Within r²SCAN, Al2GaIn3N6 (P3m1) is found to have a CBM effective mass of 0.14 m_e.
Within BLYP, wurtzite boron monophosphide is found to have a bulk modulus of 148 GPa. Experimentally, BP (F-43m) has a bulk modulus of 175 GPa (polycrystal, 298 K).
GeO4Si (P-421m) was studied in DFT-LDA, where its hole effective mass m_h* harmonically averaged over directions equals 1.310 m_e.
hexagonal molybdenum(IV) telluride was studied in rev-vdW-DF2, where its elastic stiffness coefficient c33 equals 46.79 GPa, its elastic stiffness coefficient c44 equals 20.70 GPa and its Hill-averaged Poisson ratio equals 0.193. Experiment gives it a C33 of 54 GPa (Raman interlayer breathing mode frequencies) and a C44 of 25 GPa (Raman interlayer shear mode frequencies).
Within DFT-LDA, Ca2Cr2O5 (Pbam) (remark: not the ground state) is found to have a total magnetic moment per atom of 0.7 μB per atom.
As2CCa3Nb (P-6m2) was studied in PW91, where its DOS near E_F (about ±0.2 eV) equals 0.600 states/eV per atom.
Within HSE06@PBE, berlinite aluminum orthophosphate is found to have a theoretical direct band gap of 7.462 eV.
Within PBEsol+U, Ag6MoO8Si (R3) (remark: doubtful: it relaxed to a cell whose proportions differ from the given one's by over 8%) is found to have a V/N of 14 Å3/atom.
Within GGA-PBE, CsCl-type LiAu (Pm-3m) is found to have a DOS near E_F (about ±0.2 eV) of 0.237 states/eV per atom and an average Fermi velocity of 9.048 10⁵ m/s.
LiNbO3-type magnesium metasilicate (+1.5% uniaxial strain along [0001]) was studied in rigid-ion Morse (force field), where its strain-induced change in total energy equals 1.748 meV/atom and its uniaxial stress (tension positive) equals 4.119 GPa.
CdGeMgO6Sn (R3) (+1.5% biaxial strain in the (0001) plane) was studied in vdW-DF-cx, where its CBM effective mass equals 0.20 m_e.
Cl3PY2 (P4/mmm) (-1.5% biaxial strain in the (100) plane) was studied in GGA-PBEsol, where its unit-cell parameter c equals 5.152 angstrom, its ρ_calc equals 3.436 g cm⁻³, its mean nearest-neighbour (NN) spacing equals 2.616 angstrom, its shortest Y–neighbor distance in the first coordination shell equals 2.576 angstrom, its longest Y–X distance (X = first-shell neighbor) equals 2.743 angstrom and its strain perpendicular to the (100) plane equals 0.274 %.